Computed values

* Cd3Mn2Te5 (R-3m), no spin: RPBE DOS within ~0.4 eV of E_F 0.904 states/eV per atom, energy difference ΔE with respect to the ferromagnetically initialised state 1573 meV per Mn atom
* β-Fe2PO5 (I41/amd), at 2.5 GPa: DFT-LDA DOS within ~0.4 eV of E_F 0.558 states/eV per atom, maximum spin magnetic moment on a single atom 3.835 μB; vs expt.: Fe2PO5 (Pnma) at ambient pressure: ordered moment = 4.22 μB (for Fe, the larger of two iron sites, at 12.1 K)
* MnFe2Co4Ni5 (No. 47), 8 GPa: DFT (PBEsol) DOS within ~0.4 eV of E_F 1.049 states/eV per atom, spin polarization near the Fermi level -6.59 %, maximum spin magnetic moment on a single atom 2.641 μB
* TiMoN2 (P3m1): DFT (PBEsol) DOS within ~0.4 eV of E_F 0.485 states/eV per atom, spin polarization near the Fermi level 3.97 %, maximum spin magnetic moment on a single atom 0.514 μB
* NbWTi2O8 (No. 8), +1% (001) biaxial strain: DFT (r2SCAN) DOS within ~0.4 eV of E_F 0.157 states/eV per atom, strain-induced change in total energy 2.988 meV atom⁻¹, average in-plane stress (tensile positive) 3.949 GPa
* VRuNb2O8 (Immm), +1% biaxial strain in the (001) plane: DFT (PBEsol) (remark: doubtful) DOS within ~0.4 eV of E_F 0.520 states/eV per atom, spin polarization near the Fermi level 59.11 %, maximum spin magnetic moment on a single atom 1.165 μB, strain-induced change in total energy 3.627 meV atom⁻¹, average in-plane stress (tensile positive) 5.681 GPa
* TaNb7N8 (Pmm2): PW91 DOS within ~0.4 eV of E_F 0.203 states/eV per atom
* L10 NiPt (P4/mmm), spins alternating (001) planes: DFT (PBE) (remark: doubtful) DOS within ~0.4 eV of E_F 1.747 states/eV per atom
* NbW2Mo3S6Se6 (P-62m), +3% uniaxial strain along [0001]: rev-vdW-DF2 (remark: doubtful) DOS within ~0.4 eV of E_F 0.207 states/eV per atom
* Cu9In2Sn (P-3m1): RPBE DOS within ~0.4 eV of E_F 0.279 states/eV per atom
* VW2NbS8 (No. 156): DFT (PBE) (remark: doubtful: the average over energy may be far from the value at the Fermi level itself, and can even change the other way) DOS within ~0.4 eV of E_F 0.319 states/eV per atom, spin polarization near the Fermi level -9.19 %
* KEuPd5Zn5 (Cmm2), on the lattice of KEuPd5Cu5: revPBE+U (remark: doubtful) DOS within ~0.4 eV of E_F 0.392 states/eV per atom, spin polarization near the Fermi level 2.10 %
* TaMn2 Laves phase, -0.8% (0001) biaxial strain: WC DOS within ~0.4 eV of E_F 1.389 states/eV per atom
* TaWMo2Se8 (No. 187): DFT (r2SCAN) DOS within ~0.4 eV of E_F 0.189 states/eV per atom
* VF3 (No. 167): DFT (PBEsol) DOS within ~0.4 eV of E_F 0.632 states/eV per atom, spin polarization near the Fermi level 100 %, maximum spin magnetic moment on a single atom 1.876 μB
* FeCo3 (No. 164), P-3m1 chemical order, 25% hetero-pairs: DFT (PBE) DOS within ~0.4 eV of E_F 1.076 states/eV per atom, spin polarization near the Fermi level -58.11 %, maximum spin magnetic moment on a single atom 2.486 μB, energy relative to the ordered P-6m2 structure -1.500 meV atom⁻¹
* NbW2MoSe8 (Pmm2), +2% uniaxial strain along [001], other dimensions held: rev-vdW-DF2 (remark: doubtful: the average over energy may be far from the value at the Fermi level itself, and can even change the other way) DOS within ~0.4 eV of E_F 0.268 states/eV per atom
* Mg6CoNi2 (P2): DFT (PBEsol) DOS within ~0.4 eV of E_F 0.650 states/eV per atom, spin polarization near the Fermi level -24.54 %, maximum spin magnetic moment on a single atom 0.846 μB
* Ti3AlC2 MAX phase, ε = +3% along [0001], all other strain components zero: DFT (r2SCAN) DOS within ~0.4 eV of E_F 0.309 states/eV per atom
* TaNb2W3C5 (No. 8), -1% (010) biaxial strain: DFT (PBEsol) DOS within ~0.4 eV of E_F 0.383 states/eV per atom, strain-induced change in total energy 4.635 meV atom⁻¹, average in-plane stress (tensile positive) -6.008 GPa
* CsTlNb2O7 (No. 123): DFT (PBE) (remark: doubtful) DOS within ~0.4 eV of E_F 0.282 states/eV per atom
* Co (No. 225), ferromagnetic order: WC DOS within ~0.4 eV of E_F 1.086 states/eV per atom, spin polarization near the Fermi level -69.26 %, maximum spin magnetic moment on a single atom 1.667 μB; vs expt.: Co (cubic close-packed (fcc), nanocrystalline, Fm-3m): ordered moment = 1.8 μB (film, 21.6 nm, for Co, 300 K, SQUID magnetometry)
* NbMoN2 (No. 174): DFT (PBEsol) DOS within ~0.4 eV of E_F 0.478 states/eV per atom
* Cd3Zn3S5Se (No. 25): DFT (r2SCAN) (remark: doubtful) DOS within ~0.4 eV of E_F 0.050 states/eV per atom
* ZrCo6Ge3Si3 (No. 187): DFT (PBEsol) (remark: doubtful: the average over energy may be far from the value at the Fermi level itself, and can even change the other way) DOS within ~0.4 eV of E_F 0.688 states/eV per atom
* CoNi3Si2 (No. 11), +3.6% biaxial strain in (001), no Poisson relaxation: DFT (PBE) DOS within ~0.4 eV of E_F 0.568 states/eV per atom
* WMo2N3 (No. 12): DFT-LDA DOS within ~0.4 eV of E_F 0.466 states/eV per atom
* Ca3Au8 (No. 229), 3 GPa: SCAN DOS within ~0.4 eV of E_F 0.385 states/eV per atom
* Lu3Mn3Ga2Si (P-6), spins ferromagnetic: PW91 DOS within ~0.4 eV of E_F 0.869 states/eV per atom, spin polarization near the Fermi level -36.59 %, maximum spin magnetic moment on a single atom 2.469 μB
* MnRuCo2Pt2Ni2 (No. 123): DFT (r2SCAN) DOS within ~0.4 eV of E_F 0.752 states/eV per atom, spin polarization near the Fermi level -18.53 %, maximum spin magnetic moment on a single atom 3.684 μB
* TaWMo2N4 (No. 156), -0.5% strain applied along the [0001] axis: DFT (PBEsol) DOS within ~0.4 eV of E_F 0.405 states/eV per atom, strain-induced change in total energy 0.615 meV atom⁻¹, applied uniaxial stress (σ > 0 for tension) -3.675 GPa
* HfWO4 (No. 7): WC DOS within ~0.4 eV of E_F 0.338 states/eV per atom